Computed values

PET-OMAD-S+D3(BJ) (machine-learned potential) predicts that CuI in P4/nmm (+2% uniaxial strain along [110]) has a volume per atom of 23.3 Å³/atom. When unstrained CuI (F-43m) is measured, the volume is 29.08 Å³/atom (diffraction).
PBE predicts that iron monoantimonide in P6_3/mmc, hexagonal has a volume per atom of 17.5 Å³/atom.
r2SCAN gives ZnHgSSe in Pmm2 (+3% biaxial strain in the (001) plane, other dimensions held) a strain energy of 16.39 meV per atom and a direction-averaged in-plane stress σip (positive for tension) of 3.474 GPa.
PBEsol gives anti-NiAs-type niobium nitride (P63/mmc before relaxation) a B0 of 342 GPa. Experiment gives NbN (hexagonal epsilon-NbN, P63/mmc) a bulk modulus of 373.3 GPa (ceramic, 300 K, ultrasonic interferometry).
SevenNet-0+D3(BJ) (machine-learned potential) predicts that ScYAl2N4 in P2/m, monoclinic ((010) in-plane biaxial strain of -4.5%) has a volume per atom of 10.2 Å³/atom.
PBEsol gives a sheet of Mo2S3Se (remark: doubtful) an IP of 6.04 eV.
HSE06@PBE predicts that a nanosheet of MgSnS2 (+2% uniaxial strain along the shortest lattice vector) has a theoretical band gap Eg of 2.20 eV.
PBE gives ordered In0.5Ga0.5Te in I222, orthorhombic ((001) in-plane biaxial strain of -3%) a unit cell dimension a of 6.796 Å, a unit cell dimension b of 8.146 Å, a ρ of 6.025 g/cm3, a mean NN distance of 2.876 Å, a minimum first-shell distance around Te of 2.679 Å and a maximum distance from Te to its first-shell neighbors of 2.835 Å.
HSE06+D3(BJ) gives a nanosheet of LiSbSe2 (ε_biax = +1% in plane) (remark: doubtful: the gap is so narrow that the bands may be crossed or inverted) a theoretical smallest direct gap of 0.143 eV.
r2SCAN gives Hf3Nb2O10 in I4/mmm, tetragonal ((001) in-plane biaxial strain of +2.4%) a volume per atom of 10.9 Å³/atom.
HSE06@PBE gives Ba2ZrSnO6 in I4/m, tetragonal (remark: doubtful: the step to a band edge, which was taken from another method's bands, may not hold here) a theoretical band gap Eg of 6.05 eV. Experiment gives BaZr0.5Sn0.5O3 (alloy, Pm-3m) a band gap of 4.2 eV (UV-vis diffuse reflectance at room temperature).
HSE06 gives a sheet of CdTiCl6 an IP of 8.72 eV.